DFT results

2H-silicon carbide (#186), neutral antisite silicon on the carbon sublattice, C-rich chemical potentials, 36 atoms per supercell, biaxial ε_∥ = +1.5% in (0001) | GGA-PBE | defect formation energy: 4.2 eV
CoNiIn2 (#123) | PET-OMat-S (machine-learned potential) | heat of formation: 0.0 eV per atom
α-PbO2-type SnO2 (Pbcn) | GGA-PBE | V/N: 12 Å³/atom [experimental value: SnO2 (P42/mnm): volume 11.92 Å³/atom (diffraction)]
BaAg2S2 (P-3m1), (10-11) surface, 13.5 Å film | GGA-PBE | surface energy γ: 0.5 J/m^2
zinc-blende beryllium selenide (#216), neutral selenium interstitial, Se-rich environment, 54 atoms per supercell | GGA-PBEsol | defect formation energy: 4.2 eV
(11-20)-oriented Mg2HgZn2Te5 surface (#160), 9.1 Å thick film | GGA-PBE | VBM depth below vacuum: 5.4 eV
GeSi7 (#146), arsenic-for-germanium substitution, 1 of 4 replaced | r²SCAN | density of states within about 0.4 eV of the Fermi energy: 0.152 states/eV per atom
sodium cuprate(III) (#12) | GGA-PBE | V/N: 12 Å³/atom [experimental value: volume 11.44 Å³/atom (diffraction)]